1. BN (P-6m2), +4.5% (0001) biaxial strain, out-of-plane dimension fixed: GW (G₀W₀@PBE) theoretical lowest direct band-gap energy E_dir 5.604 eV [experimental value: BN (hexagonal (layered), P63/mmc): smallest direct gap = 6.42 eV (film, 300 K, photocurrent excitation spectroscopy)]
2. CaCdS3Zn (P3m1), ε_biax = +2% in the (0001) plane: GW (G₀W₀@PBE) theoretical lowest direct band-gap energy E_dir 2.417 eV
3. perovskite-type RbNbO3 (Amm2), +1% biaxial strain in the (001) plane: PBE theoretical lowest direct band-gap energy E_dir 2.947 eV
4. Mo2S7SeW2 (Pm), ε_biax = -1.5% in the (001) plane: r2SCAN0 theoretical lowest direct band-gap energy E_dir 2.701 eV
5. HfO8SiZr2 (C2/m), uniaxial [100] strain of -3%: HSE06@PBE theoretical lowest direct band-gap energy E_dir 4.588 eV
6. defect chalcopyrite Al2HgSe4, ε_biax = -1.5% in the (110) plane: HSE06@PBE theoretical lowest direct band-gap energy E_dir 2.337 eV
7. AlInO3 (R-3c): PBEsol theoretical lowest direct band-gap energy E_dir 2.101 eV
8. α-AlH4Na, ε_biax = -3% in the (001) plane: LDA theoretical lowest direct band-gap energy E_dir 4.410 eV
9. AgBr2K (P-3m1): PBE0 theoretical lowest direct band-gap energy E_dir 3.860 eV
10. GaSc3O6 (R3), -1% biaxial strain in the (0001) plane: HSE06 theoretical lowest direct band-gap energy E_dir 6.334 eV
11. tetragonal KNbO3: PBE theoretical lowest direct band-gap energy E_dir 2.489 eV
12. MnPS3 (C2/m): PBE theoretical lowest direct band-gap energy E_dir 1.224 eV [experimental value: band gap = 3.0 eV (monoclinic)]
13. tetragonal BaO3Ti (P4mm), ε_biax = +0.75% in the (001) plane: GLLB-SC theoretical lowest direct band-gap energy E_dir 3.997 eV [experimental value: unstrained BaO3Ti (tetragonal, P4mm): smallest direct gap = 3.13 eV (single crystal, 298 K, from k^2 extrapolation, optical absorption edge)]
14. CuPt-ordered As2GaIn (R3m), ε_biax = +1% in the (0001) plane: r2SCAN (remark: doubtful: the gap is so narrow that the bands may be crossed or inverted) theoretical lowest direct band-gap energy E_dir 0.132 eV [experimental value: unstrained Ga0.5In0.5As (alloy, F-43m): band gap = 0.81 eV]
15. B2CdHfO6 (R-3), +2.4% (0001) biaxial strain, out-of-plane dimension fixed: optB88-vdW theoretical lowest direct band-gap energy E_dir 4.072 eV
16. Fe4GeSi3 (R3), -1% biaxial strain in the (0001) plane: PBE (remark: doubtful: the gap is so narrow that the bands may be crossed or inverted) theoretical lowest direct band-gap energy E_dir 0.118 eV